Simulation summary

disilicon carbide (Si2C) [P2/m], (010)-oriented surface, 7.7-Å-thick slab / BLYP / work function Φ 4.08 eV
ZnCdO2 [Pna2_1] / HISS / calculated bandgap 2.44 eV
Pd2B [Pnnm], (010) surface, 7.6 Å film / hybrid DFT (HSE06) / work function Φ 4.53 eV
sodium iron trifluoride (NaFeF3) [Pnma], (001)-oriented surface, 8.1-Å-thick slab / WC / DOS within ~0.2 eV of E_F 0.588 states/eV per atom / spin polarisation in the vicinity of the Fermi level -100 % / largest on-site spin moment 3.661 Bohr magnetons
Zn3CdS3Te [Cm], neutral Te interstitial, 32-atom supercell, referenced to the pure elements / PET-MAD-S 1.6 (machine-learned potential) / E_form 2.08 eV
Zn3Hg2S4Se [Cm] / Stillinger-Weber (force field) / modulus of rigidity (Hill average) 25.14 GPa / E_Hill 67.73 GPa / VRH Poisson's ratio 0.347 / longitudinal sound velocity v_l (polycrystalline) 4.249 km s⁻¹ / polycrystalline shear wave velocity 2.056 km s⁻¹ / Debye temperature from elastic constants 243.8 K
Ti4NiAgAl6 [Imm2] / HSEsol / DOS within ~0.4 eV of E_F 0.468 states/eV per atom
NbW2TiO8 [Pmm2], Ta substituting for W (site 2 of 2), 1 in every 4 substituted / DFT-PBEsol / lattice constant a 4.040 angstrom / unit cell dimension b 6.246 angstrom / average distance from the dopant site to its 5 nearest neighbors 1.958 angstrom / ΔV_atom/V_atom 0.401 %
silver chloride (AgCl) [R3m] / hybrid DFT (HSE06) / calculated direct gap E_g,dir 2.576 eV [experiment: AgCl (Fm-3m): smallest direct gap = 5.1 eV (roughly, at an unstated temperature, from the absorption edge)]
Tl5Se2I [I4/mcm], neutral Tl vacancy (6-fold site), 32-atom supercell, referenced to the pure elements / hybrid DFT (HSE06) (remark: doubtful: it includes the strain energy of another functional's geometry) / E_form 1.10 eV
Zn4Ca5Ge [P4/mmm], (110)-oriented surface, 10.1-Å-thick slab / DFT (LDA) / DOS within ~0.2 eV of E_F 0.681 states/eV per atom
InBa2O4 [I4/mmm], (001)-oriented surface, 13.2-Å-thick slab / DFT-PBEsol / DOS within ~0.2 eV of E_F 1.250 states/eV per atom
Al2GeO5 [Cmcm] / TM (remark: doubtful: it includes the strain energy of another functional's geometry) / enthalpy of formation -2.59 eV atom⁻¹
Ba4SbBiO [I4mm] / r²SCAN+D4 / volume 37.0 Å^3/atom
ZrHf3S2Se6 [Pm], two-dimensional (2D) nanosheet, thickness 1 layer / HSE06+D3 / mean distance to the closest neighbouring atom 2.610 angstrom / out-of-plane distance between the outermost atoms 3.232 angstrom / lattice constant a 3.723 angstrom / unit cell dimension b 12.88 angstrom
berndtite (tin disulfide) [P-3m1], Ta substituting for Sn, 1 in every 9 substituted / r²SCAN+D3(BJ) / largest on-site spin moment 0.403 Bohr magnetons
AlZnY2 [Amm2], Sn substituting for Zn, 1 in every 6 substituted / hybrid DFT (HSE06) / ΔE_sub -1.01 eV
Pb4S2SeTe [C2], neutral Pb interstitial, 32-atom supercell / hybrid DFT (HSE06) / calculated widest band gap in the vicinity of the Fermi level 0.360 eV / calculated HOMO-LUMO gap 0.360 eV
Mg2ZnO3 [P4/nmm], (001) surface, 12.7 Å film / hybrid DFT (HSE06) / calculated direct gap E_g,dir 4.237 eV
ZnSn4MgO6 [Cm], two-dimensional (2D) nanosheet, 2L / rVV10 (remark: doubtful) / ionisation energy 4.88 eV
alpha-silver gallium oxide [R-3m], Cr substituting for Ga, x_Cr = 14.3% / AM05 / calculated HOMO-LUMO gap 0.255 eV
HCdOF, (010)-oriented film, around 11 Å in thickness, indices relative to the ordered structure's axes / hybrid DFT (HSE06) / calculated direct gap E_g,dir 3.848 eV
CuAu3 [R-3m], (11-20)-oriented surface, 4.3-Å-thick slab / hybrid DFT (HSE06) (remark: doubtful: it includes the strain energy of another functional's geometry) / γ_surf 1.10 J m⁻²
LiNaS [P4/nmm] / DFT (LDA) / calculated widest band gap in the vicinity of the Fermi level 2.935 eV / calculated HOMO-LUMO gap 2.935 eV
Hf3ZrC2Sn2 [P3m1] / HISS / DOS within ~0.2 eV of E_F 0.306 states/eV per atom
YIrZn [Cmcm], neutral Ir vacancy, 36-atom cell / DFT (r2SCAN) / DOS within ~0.4 eV of E_F 0.474 states/eV per atom
Zn2Cd3MgS6 [P31m], (10-10)-oriented surface, 6.0-Å-thick slab / DFT-PBEsol / γ_surf 0.42 J m⁻²
Al2GaSc3N6 [Pm], neutral N vacancy (site 6 of 6), 24-atom supercell, referenced to the pure elements / SevenNet-l3i5 (machine-learned potential) / E_form 3.32 eV
potassium bismuth sulfide (KBiS2) [P-3m1], (11-20)-oriented surface, 8.1-Å-thick slab / DFT (r2SCAN) / EA 2.41 eV
SnRhHf [P-62c], neutral Sn antisite on the Rh site (10-fold site), 36-atom supercell / DFT (r2SCAN) / DOS within ~0.4 eV of E_F 0.361 states/eV per atom
NiRb2Sb2 [Cmcm], (100)-oriented surface, 11.0-Å-thick slab / DFT (r2SCAN) / calculated bandgap 0.00 eV
WMn3O6 [R-3] / BEEF-vdW (remark: not the ground state) / largest on-site spin moment 4.465 Bohr magnetons [experiment: WMn3O6 (Ni3TeO6-type, R3): ordered moment = 4.4 μB (for Mn, 5 K, neutron powder diffraction)]